{"compound": "Sn3HfO8", "space_group": "C2/m, #12", "system": "+2.4% biaxial strain in the (001) plane", "method": "HSE06@PBE", "computed lowest direct band-gap energy E_dir [eV]": 3.469}
{"compound": "Co7Ti4Ge3Si3", "space_group": "R3m, #160", "system": "-1% biaxial strain in the (0001) plane", "method": "DFT (LDA)", "remark": "doubtful: the average over energy may be far from the value at the Fermi level itself, and can even change the other way", "electronic density of states near the Fermi level (within about 0.4 eV) [states/eV per atom]": 0.738}
{"compound": "Co2Pt2GeSi3", "space_group": "Pm, #6", "method": "DFT (PBE)", "enthalpy of formation [eV atom⁻¹]": -0.56}
{"compound": "AlGaInN3", "space_group": "P3m1, #156", "system": "+2.25% biaxial strain in the (0001) plane, other dimensions held", "method": "DFT (PBEsol)", "hole eff. mass (directional harmonic avg.) [m0]": 0.444, "strain energy Es [meV/atom]": 14.41, "average of the two in-plane principal stresses (tension taken as positive) [GPa]": 8.055}
{"compound": "Ti4Si3Ge", "space_group": "Cmmm", "method": "PET-OMat-S (machine-learned potential)", "total energy with respect to the Fmmm-ordered phase [meV/atom]": -6.055}
{"compound": "SiGe", "space_group": "R-3m, #166", "system": "-2% biaxial strain in the (0001) plane", "method": "GFN1-xTB (tight binding)", "strain energy Es [meV/atom]": 10.01, "average of the two in-plane principal stresses (tension taken as positive) [GPa]": -3.577}
{"compound": "PbMgSSe", "space_group": "R3m, #160", "method": "r2SCAN+SOC", "remark": "doubtful: it includes the strain energy of another functional's geometry", "enthalpy of formation [eV atom⁻¹]": -1.03}
{"compound": "Ba3Ti2O7", "space_group": "Fmm2", "system": "+2% biaxial strain in the (001) plane", "method": "PET-MAD-S 1.6 (machine-learned potential)", "cell volume per atom [A^3/atom]": 14.8}
{"compound": "Pt2NaS3", "space_group": "R-3m, #166", "method": "DFT (PBEsol)", "hole eff. mass (directional harmonic avg.) [m0]": 1.232, "polycrystalline shear modulus in the Voigt-Reuss-Hill approximation [GPa]": 17.21, "VRH Young's modulus [GPa]": 45.19, "elastic stiffness c11 [GPa]": 106.9, "elastic stiffness c12 [GPa]": 37.45}
{"compound": "InTe", "space_group": "R3m", "system": "on the lattice of InSe", "method": "DFT (LDA)", "remark": "without LO-TO splitting", "top zone-centre optical mode [cm⁻¹]": 246}
{"compound": "Bi4SeTe5", "space_group": "Cm, #8", "method": "PBE+D3(BJ)", "calculated density [g/cm^3]": 8.098, "mean distance to the closest neighbouring atom [Å]": 2.946, "unit-cell parameter a [Å]": 15.38, "b-axis lattice constant [Å]": 4.267, "cell length c [Å]": 9.731, "β (conventional cell) [°]": 94.00}
{"compound": "tungsten diboride", "space_group": "R-3m, #166", "method": "DFT (r2SCAN)", "remark": "doubtful: it includes the strain energy of another functional's geometry", "enthalpy of formation [eV atom⁻¹]": -0.33}
{"compound": "SnTi2GeO8", "space_group": "Cmm2, #35", "system": "on the lattice of Hf2SnGeO8", "method": "DFT (PBEsol)", "computed band gap [eV]": 1.40}
{"compound": "Ga2PAs", "space_group": "P3m1, #156", "method": "PET-OMAD-S (machine-learned potential)", "remark": "without LO-TO splitting", "top zone-centre optical mode [cm⁻¹]": 336}
{"compound": "HfO2", "space_group": "P42/nmc", "method": "DFT (PBEsol)", "elastic stiffness c11 [GPa]": 402.3, "elastic stiffness c12 [GPa]": 244.9, "elastic stiffness c13 [GPa]": 70.79, "elastic stiffness c33 [GPa]": 341.4, "elastic stiffness c44 [GPa]": 30.20}
{"compound": "GaInAsSb", "space_group": "R3m, #160", "system": "+2% uniaxial strain along [0001]", "method": "DFT (PBEsol)", "mean transverse strain ε_trans [%]": -0.520}
{"compound": "IrMn3P", "space_group": "P-4m2, #115", "method": "DFT (r2SCAN)", "remark": "doubtful: it includes the strain energy of another functional's geometry", "enthalpy of formation [eV atom⁻¹]": 0.02}
{"compound": "NiFeB2", "space_group": "Amm2, #38", "method": "WC", "electronic density of states near the Fermi level (within about 0.2 eV) [states/eV per atom]": 0.448, "mean Fermi velocity ⟨vF⟩ [10⁵ m/s]": 3.059, "degree of spin polarisation around EF [%]": 6.59, "largest single-site spin moment (m_max) [μ_B]": 0.948}
{"compound": "CuPt-ordered AlInP2", "method": "DFT (PBEsol)", "unit-cell parameter a [Å]": 4.010, "cell length c [Å]": 19.66, "calculated density [g/cm^3]": 3.708, "mean distance to the closest neighbouring atom [Å]": 2.408}
{"compound": "SnSi2Ge3", "space_group": "Imm2, #44", "system": "-1% uniaxial strain along [010]", "method": "DFT (PBEsol)", "strain energy Es [meV/atom]": 0.954, "uniaxial normal stress (compression negative) [GPa]": -1.251}
{"compound": "In5P3As2", "space_group": "R3m, #160", "method": "DFT (PBE)", "cell volume per atom [A^3/atom]": 27.7}
{"compound": "Ga3YN4", "space_group": "Pc, #7", "method": "DFT (PBE)", "average Y-site bond length (4 nearest neighbors) [Å]": 2.230}
{"compound": "P2FeGaO6", "space_group": "R3m, #160", "method": "revPBE", "remark": "doubtful: it includes the strain energy of another functional's geometry", "enthalpy of formation [eV atom⁻¹]": -1.28}
{"compound": "gallium monotelluride", "system": "sheet", "method": "DFT (PBE)", "ionisation energy [eV]": 5.30}
{"compound": "half-Heusler ZrNiGe", "space_group": "F-43m", "method": "DFT (PBE)", "hole eff. mass (directional harmonic avg.) [m0]": 0.597, "polycrystalline shear modulus in the Voigt-Reuss-Hill approximation [GPa]": 79.26, "VRH Young's modulus [GPa]": 199.5, "elastic stiffness c11 [GPa]": 242.5, "elastic stiffness c12 [GPa]": 85.25}
{"compound": "WVC2", "space_group": "P-6m2, #187", "method": "DFT (PBEsol)", "cell volume per atom [A^3/atom]": 11.2}
{"compound": "Nb2TaVN4", "space_group": "P-6m2, #187", "system": "P-6m2 order with 9% unlike pairs", "method": "WC", "electronic density of states near the Fermi level (within about 0.4 eV) [states/eV per atom]": 0.173}
{"compound": "M-yttrium orthotantalate", "method": "DFT (PBEsol)", "cell volume per atom [A^3/atom]": 12.0, "experiment": "YTaO4 (P2/c): volume 12.21 Å³/atom (diffraction)"}
{"compound": "H2SeO4", "space_group": "P212121, #19", "system": "-0.5% uniaxial strain along [010]", "method": "r2SCAN+rVV10", "computed band gap [eV]": 4.20}
{"compound": "LiPN2", "space_group": "I-42d", "system": "-1.5% biaxial strain in the (001) plane, other dimensions held", "method": "DFT (PBE)", "hole eff. mass (directional harmonic avg.) [m0]": 1.311, "strain energy Es [meV/atom]": 4.021, "average of the two in-plane principal stresses (tension taken as positive) [GPa]": -4.492}
{"compound": "YSeH", "space_group": "P-6m2, #187", "system": "+2.4% uniaxial strain along [11-20], other dimensions held", "method": "GW (G0W0@PBE)", "computed lowest direct band-gap energy E_dir [eV]": 2.846}
{"compound": "Al3InP2As2", "space_group": "Pmm2, #25", "system": "-1.5% biaxial strain in the (010) plane", "method": "MACE-MPA-0 (machine-learned potential)", "strain energy Es [meV/atom]": 5.023, "average of the two in-plane principal stresses (tension taken as positive) [GPa]": -2.314}